According to SevenNet-l3i5 (machine-learned potential), LaPrCu2O6 [R32] (1 + 1 superlattice) has a volume of 11.7 A^3/atom. According to DFT (PBEsol), the Mo-Ni compound MoNi3 [P4/mmm] has an a of 2.552 Å, a unit-cell parameter c of 7.108 Å, a crystallographic density Dx of 9.759 g/cc, an average distance from each atom to its closest neighbor of 2.481 Å and a Mo–neighbour distance averaged over the 12 closest atoms of 2.591 Å. According to DFT (PBEsol), the Pd-Al compound Pd3Al [Pm-3m] has a volume of 14.3 A^3/atom. At the DFT (PBEsol) level, the Y-Fe-Ag compound Y2FeAg [P4/mmm] shows a formation enthalpy of -0.11 eV atom⁻¹. According to hybrid DFT (HSE06), LaScZr2P4 [P21/m] (2 + 2 superlattice) has a N(E) within ~0.4 eV of EF of 0.286 states/eV per atom. According to hybrid DFT (HSE06), Ge2 La2 Lu2 O1 [I4/mmm] has a volume of 23.5 A^3/atom. According to LDA+SOC, the Ce-Pt compound CePt4 [I4/mmm] has a formation enthalpy of -0.50 eV atom⁻¹. At the DFT (PBEsol) level, the La-Ag-Al-Pb compound LaAg2AlPb [P4/mmm] ((2,2) superlattice) shows a formation enthalpy of -0.31 eV atom⁻¹. At the hybrid DFT (HSE06) level, Rh6 Sb1 Ta1 [P4/mmm] ((1,1) superlattice) shows a calculated bandgap of 0.00 eV. According to rev-vdW-DF2, the niobium molybdenum selenide NbMoSe4 [R3m] ((1,1) superlattice) has a calculated bandgap of 0.00 eV. According to rSCAN, Y3Sc3Zn2N2 [R-3m] (1 + 1 superlattice) has a N(E) within ~0.4 eV of EF of 0.729 states/eV per atom. According to LAK, the Zr-Al compound Zr2Al3 [Fdd2] (remark: doubtful: it includes the strain energy of another functional's geometry) has a formation enthalpy of -0.59 eV atom⁻¹. In the lab, it shows a formation enthalpy of -270 kJ/mol, or -0.57 eV/atom (Knudsen effusion). At the PET-MAD-S 1.6 (machine-learned potential) level, Hf2Zr2CN2 [P2] (2 + 2 superlattice) shows a volume of 13.9 A^3/atom. According to r2SCAN+SOC, the Mg-Hf-In compound MgHf2In [P4/mmm] (remark: doubtful: it includes the strain energy of another functional's geometry) has a formation enthalpy of -0.10 eV atom⁻¹. According to PET-OMat-S (machine-learned potential), the Sc-Hf-Tl-In compound Sc4Hf2TlIn [P4/mmm] ((1,1) superlattice) has a GH of 40.41 GPa, an isotropic Young's modulus in the Voigt–Reuss–Hill (VRH) scheme of 101.4 GPa, a C11 of 123.5 GPa, a C12 of 29.43 GPa, a C13 of 55.09 GPa and a C33 of 93.19 GPa. According to DFT (r2SCAN), the Hf-Au-In compound HfAuIn [F-43m] has an electron effective mass of 0.36 m_e. At the hybrid DFT (HSE06) level, P1 Sb2 Y3 [I4/mmm] shows a formation enthalpy of -1.50 eV atom⁻¹. According to DFT (PBEsol), the Cu-Cd compound CuCd5 [P4/mmm] has a formation enthalpy of 0.04 eV atom⁻¹. According to hybrid DFT (HSE06), ScTe (scandium monotelluride) [P63/mmc] has a volume of 25.0 A^3/atom. In experiments on ScTe (P63/mmc), the volume is 24.71 Å³/atom (293 K, diffraction). At the DFT (r2SCAN) level, the V-Fe-Ru compound V2FeRu [P4/mmm] ((1,1) superlattice) shows a N(E) within ~0.4 eV of EF of 0.867 states/eV per atom, a spin polarization ratio near the Fermi energy of 22.22 % and a highest spin moment of any atom of 2.269 μ_B. At the DFT (r2SCAN) level, the calcium scandium copper selenide CaScCuSe3 [P21/m] shows a hole conductivity effective mass (directional harmonic mean) of 0.701 m_e. According to PBEsol+DMFT, the V-Zn-Al compound VZnAl2 [I-4m2] has a largest paramagnetic-state d-shell local moment at long times of 0.487 μ_B, a max. d-shell μ_inst of 1.980 μ_B and a quasi-particle mass in units of the bare band mass of 1.437. At the DFT (r2SCAN) level, TiIr5 [Cmmm] shows a formation enthalpy of -0.50 eV atom⁻¹. At the hybrid DFT (HSE06) level, Al2 Co2 Fe1 Hf1 Ir2 [P-4m2] shows a volume of 13.9 A^3/atom.